Compound	Space group	System	Theory	Atomic volume [Å3/atom]	expt.
ScRh3H4	P-43m	-	DFT-r2SCAN	9.3	-
La2CuGe2	C2/m	-	DFT-r2SCAN	23.8	-
Al2CO	Pmc21	-	DFT-r2SCAN	11.1	-
Ca3AsCl3	Pm-3m	-	rev-vdW-DF2	26.6	-
Rb3In10	I4/mmm	-	r2SCAN+rVV10	33.0	-
NaAcSb2	P2_1/m	-	r2SCAN+rVV10	31.4	-
TbZnSbTe	P3m1	-	DFT-r2SCAN	29.6	-
Heusler Cu2ZrAl	-	-	DFT-PBE	15.3	-
NiCu4Al2	R-3m	-	DFT-PBEsol	11.8	-
BaSrNH	R3m	-	r2SCAN+rVV10	21.1	-
SrAg	Cmcm	-	DFT-r2SCAN	31.6	SrAg (Pnma): volume = 31.59 Å³/atom (diffraction)
SrLa3SnSe3	Pm-3m	-	r2SCAN+rVV10	30.7	-
MgZrRhTl	F-43m	-	r2SCAN+rVV10	18.1	-
Cr4AlB4	Immm	-	DFT-r2SCAN	8.8	-
Zr7TiO16	P1	-	DFT-r2SCAN	11.4	-
Ba5Ac2Nb16O40	P2/m	no spin	DFT-r2SCAN	13.8	-